Computed values

MACE-MPA-0 (machine-learned potential) run on ordered W0.375Mo0.625N (space group P-6m2, no. 187), -2.25% biaxial strain in the (0001) plane finished: V/N = 9.6 Å3/atom
r²SCAN run on CuMgO2 (space group P-6m2, no. 187) finished: V/N = 10.8 Å3/atom
PET-OMAD-S (machine-learned potential) run on AuCu2 (space group P-3m1, no. 164) finished: V/N = 13.6 Å3/atom
EAM (force field) run on CoCu2Ni2 (space group R3m, no. 160), at 15 GPa finished: V/N = 10.5 Å3/atom
r²SCAN run on VFe (space group Pm-3m) (remark: doubtful) finished: V/N = 12.7 Å3/atom [measured: volume 12.32 Å³/atom (diffraction)]
PET-OMat-S (machine-learned potential) run on PbSeTeZn (space group Fmmm, no. 69), at 2 GPa (remark: doubtful: it relaxed to a cell whose proportions differ from the given one's by over 8%) finished: V/N = 26.8 Å3/atom
GGA-PBEsol run on CuPt-ordered Ga2AsSb (space group R3m) finished: V/N = 25.6 Å3/atom
GGA-PBEsol run on NiPd2Si6 (space group I4/mmm, no. 139) finished: V/N = 14.9 Å3/atom
MACE-MPA-0 (machine-learned potential) run on BaO6PbZr2 (space group I4mm, no. 107), -0.5% uniaxial strain along [100] finished: V/N = 15.3 Å3/atom
PBE+D3(BJ) run on AgAsO2 (space group P4mm, no. 99) finished: V/N = 13.1 Å3/atom
LDA run on CaZn5 (space group P6/mmm, no. 191) finished: V/N = 15.4 Å3/atom
PBE+U run on Cu2F6Mn (space group P21/c, no. 14) finished: V/N = 12.5 Å3/atom
Stillinger-Weber (force field) run on Cd5SSe2Te2 (space group R3m), -1.5% biaxial strain in the (0001) plane finished: V/N = 28.9 Å3/atom
GGA-PBE run on CrN3Ti2 (space group Immm, no. 71) finished: V/N = 9.3 Å3/atom
PET-OMat-S (machine-learned potential) run on MgSiAs2 (space group Pna21) finished: V/N = 24.2 Å3/atom
LDA run on LaNSc3 (space group Pm-3m, no. 221) finished: V/N = 18.7 Å3/atom